Simulation summary

Experimentally, unstrained TaS2 (Fmm2) has a volume of 35.06 Å³/atom (diffraction). When 4Hb-TaS2 (space group P63/mmc) (+0.5% biaxial strain in the (0001) plane) is calculated with rVV10, the atomic volume is 19.9 Å³/atom.
We ran HSE12s on Ta<sub>2</sub>V<sub>3</sub> (space group Fmmm) (at 12 GPa) and found that its atomic volume is 14.4 Å³/atom.
We ran PBEsol on Cd<sub>6</sub>PtAg (space group Amm2) (remark: doubtful: it relaxed to a cell whose proportions differ from the given one's by over 8%) and found that its atomic volume is 19.9 Å³/atom.
When Ti<sub>3</sub>Mo<sub>2</sub>Si<sub>3</sub>C<sub>8</sub> (space group P3m1) is calculated with r²SCAN, the atomic volume is 12.0 Å³/atom.
We ran HISS on ordered ZnS<sub>0.75</sub>Te<sub>0.25</sub> (space group Amm2) and found that its atomic volume is 21.7 Å³/atom.
When NiSiO<sub>3</sub> (space group R-3) (-0.75% uniaxial strain along [0001]) is calculated with HSE06, the atomic volume is 8.7 Å³/atom.
We ran MACE-MPA-0 (machine-learned potential) on Sc<sub>2</sub>Zr<sub>2</sub>Cd (space group I4/mmm) and found that its atomic volume is 23.0 Å³/atom.
We ran HSE06 on Ti<sub>4</sub>MgC<sub>2</sub>P (space group P-6m2) and found that its atomic volume is 13.9 Å³/atom.
Measurements on LuBO3 (R-3c) find a volume of 11.31 Å³/atom (diffraction). We ran MS1 on calcite-type LuBO<sub>3</sub> and found that its atomic volume is 11.4 Å³/atom.
When Sr<sub>2</sub>SnO<sub>4</sub> (space group Cmce) (at 10 GPa) is calculated with rigid-ion Morse (force field) (remark: doubtful), the atomic volume is 13.9 Å³/atom.
We ran HSE06 on LaGa2Ge2 (space group I4/mmm) and found that its atomic volume is 21.3 Å³/atom.
When TeAsCl (space group P3m1) is calculated with HSE06+D3, the atomic volume is 26.8 Å³/atom.
We ran HSE06 on CaAgCuSi<sub>2</sub> (space group F222) and found that its atomic volume is 17.8 Å³/atom.
We ran SCAN on SrIr<sub>5</sub> (space group P6/mmm) and found that its atomic volume is 17.1 Å³/atom.
We ran r²SCAN on Mg2Cd3Se3Te2 (space group R3m) (-1.2% uniaxial strain along [0001]) and found that its atomic volume is 30.3 Å³/atom.
In experiments on unstrained Ti (P63/mmc), the volume is 17.64 Å³/atom (diffraction). When α-Ti (+0.5% biaxial strain in the (10-10) plane) is calculated with r²SCAN, the atomic volume is 17.4 Å³/atom.